Simulation summary

In the lab, BP (F-43m) shows a formation enthalpy of -115 kJ/mol (give or take 0.024, from β-rhombohedral boron and white phosphorus, at 298 K, by fluorine combustion calorimetry). With PBEsol, we obtain for zinc blende BP a formation enthalpy of -0.44 eV/atom.
With PBE, we obtain for a two-dimensional (2D) nanosheet of BiGeSbTe4 (space group R3m) (thickness 1 layer) (remark: doubtful: it includes the strain energy of another functional's geometry) a formation enthalpy of -0.14 eV/atom.
With r2SCAN, we obtain for GeO6Sn2Zn (space group R3) (remark: doubtful: it includes the strain energy of another functional's geometry) a formation enthalpy of -1.56 eV/atom.
Calculations on a two-dimensional (2D) nanosheet of Bi3S4Sb3Se3Te2 with PET-OMat-S (machine-learned potential) yield a formation enthalpy of -0.27 eV/atom.
With PBEsol, we obtain for Bi2NbTa (space group Pc) a formation enthalpy of 0.46 eV/atom.
With PW91, we obtain for CdS2Zn (space group R3m) a formation enthalpy of -0.75 eV/atom.
Measurements on Al2Cu (θ, I4/mcm) find a formation enthalpy of -40.2 kJ/mol, or -0.139 eV/atom. With PBEsol, we obtain for fluorite-type Al2Cu a formation enthalpy of -0.19 eV/atom.
With SevenNet-0 (machine-learned potential), we obtain for Cd8S3SeTe4 (space group P3m1) a formation enthalpy of -0.53 eV/atom.
As measured, S2Sn (P-3m1) has a formation enthalpy of -0.578 eV/atom (298 K). Calculations on 4H-S2Sn with PET-OMat-S+D3(BJ) (machine-learned potential) yield a formation enthalpy of -0.55 eV/atom.
Calculations on a two-dimensional (2D) nanosheet of STeW (space group R3m) (thickness 1 layer) with PBE+D3(BJ) yield a formation enthalpy of -0.31 eV/atom.
With RPBE, we obtain for HfSi4Ti (space group F222) (remark: doubtful: it includes the strain energy of another functional's geometry) a formation enthalpy of -0.47 eV/atom.
Calculations on Cu3InO2 (space group R-3m) with PBE (remark: doubtful: it includes the strain energy of another functional's geometry) yield a formation enthalpy of -0.36 eV/atom.
As measured, CMo2 (Pbcn) has a formation enthalpy of -52.3 kJ/mol (orthorhombic, 298 K). With PBE, we obtain for CMo2 (space group Pbcn) a formation enthalpy of -0.19 eV/atom.
In the lab, MoNa2O4 (Fd-3m) shows a formation enthalpy of -364 kcal/mol (298 K). Calculations on MoNa2O4 (space group Fd-3m) with r2SCAN+rVV10 yield a formation enthalpy of -2.26 eV/atom.
With r2SCAN+rVV10, we obtain for TiSnS4 (space group Cm) (remark: doubtful: it includes the strain energy of another functional's geometry) a formation enthalpy of -1.00 eV/atom.
With PET-MAD-S 1.6+D3(BJ) (machine-learned potential), we obtain for Mo4S7Se (space group Cm) a formation enthalpy of -1.03 eV/atom.